Computed values

H_i in TaI2Cl2 (Immm, #71) was studied in r2SCAN+rVV10, against HSE06's band edges, where its distance of the deepest charge transition level from the closer band edge equals 0.86 eV and its depth of the donor charge transition level from the CBM equals 0.86 eV.
B25C6N25 (Pm) was studied in HSE06, where its magnetization M equals 0.0 μ_B/atom.
Within r²SCAN, the (01-15) surface of Ca2MgSe2F2 (R-3m) is found to have a VBM depth below vacuum of 5.0 eV.
SnInZnN3 (Pnnm, #58) was studied in r²SCAN, where its G-modulus equals 62 GPa and its Young's modulus (Y) equals 164 GPa.
Within r2SCAN+U, a (111)-oriented Mn8BeCa7Te8O48 surface (P1, #1) (remark: may be polar) is found to have a surface energy γ of 1.2 J/m^2.
Within HSE06, V8Hf3CuO24 (P-1, #2) is found to have a ΔHf of -2.7 eV atom⁻¹.
a (111)-oriented Ru5WZr2B2 surface (P4/mbm, #127) was studied in r²SCAN, where its surface energy γ equals 3.1 J/m^2.
GaY4N3 (P63/mmc, #194) was studied in r²SCAN, where its surface energy of the most stable facet and termination equals 1.74 J/m^2 and its work function Φ for the most stable facet and termination equals 4.28 eV.
Within r2SCAN+D4, Sb5Te (C2/m, #12) is found to have a G-modulus of 15 GPa and a Young's modulus (Y) of 37 GPa.
Within a learned potential, on a structure that the potential relaxed and DFT didn't, Lu3NSe3 (Pnma, #62) is found to have a volume after relaxation with a machine-learning interatomic potential instead of DFT of 21.55 Å^3/atom, a MLFF formation energy E_form of the MLFF-optimised structure without DFT re-optimisation of -2.057 eV atom⁻¹ and a MLP-predicted formation energy with respect to competing phases for a structure relaxed by the MLP only, without DFT of 50 meV/atom.
Mo2Ti6N9 (Immm, #71) was studied in r²SCAN, where its G-modulus equals 154 GPa and its Young's modulus (Y) equals 389 GPa.
Within r2SCAN+rVV10, a (100)-oriented Li2SiSe3 surface (Cmc21, #36) (against: water) is found to have a VBM depth below vacuum (semi-local functional) of 5.85 eV and a semilocal EA of 3.15 eV.
Within r2SCAN+U, TiVSbO6 (P42nm) is found to have a maximum on-site magnetic moment of 1.51 Bohr magnetons, a saturation magnetic polarisation Js of 0.00 T and an energy gain of the FM state over the most stable alternative spin configuration of -8 meV per magnetic atom.
Within r²SCAN, ScTaC (R-3m) is found to have a magnetization M of 0.0 μ_B/atom.
Th5Mn2Ni2N9 (Immm, #71) was studied in r2SCAN+rVV10, where its maximum on-site magnetic moment equals 2.59 Bohr magnetons and its energy gain of the FM state over the most stable alternative spin configuration equals -60 meV per magnetic atom.
Within r²SCAN, the (0001) surface of Y5Ge3 (P63/mcm) is found to have an adsorption energy of intact H2 (r²SCAN) of -0.14 eV.
lanthanum lutetium oxide (R-3, #148) was studied in HSE06, where its computed lowest direct bandgap equals 4.81 eV, its computed band gap with SOC equals 4.78 eV, its calculated density equals 7.49 g/cm³ and its formation energy with respect to competing phases equals 41 meV/atom. In experiments on LaLuO3 (Pnma), the optical gap is 5.6 eV (at an unstated temperature, on a single crystal). In experiments on LaLuO3 (perovskite, Pnma), the optical gap is 5.6 eV.
Within r2SCANh, Th7Ni2O12 (P-3m1, #164) is found to have a volume per atom of 15 Å^3/atom.
TcCoSi14N32 (P-1, #2) was studied in r²SCAN, where its G-modulus equals 328 GPa and its Young's modulus (Y) equals 744 GPa.
Within r²SCAN, Ta41Si23 (P422, #89) is found to have a B0 of 227 GPa.
Within r²SCAN, HfGe4O10 (C2/m, #12) is found to have a volume per atom of 11 Å^3/atom.
Within r2SCAN+rVV10, LaLiTe2 (R-3m, #166) is found to have a ΔHf of -1.6 eV atom⁻¹.
The (001) surface of Sn2Se3S (Pmmn) was studied in band alignment in G0W0 (on r2SCAN's bands) (remark: about 0.4 eV more on a face of like energy), where its G₀W₀ ionization energy (IE) of the lowest-energy facet equals 6.43 eV and its G0W0 electron affinity equals 5.01 eV.
Within r²SCAN, LuBa2H3O2 (Cccm, #66) is found to have a volume per atom of 17 Å^3/atom.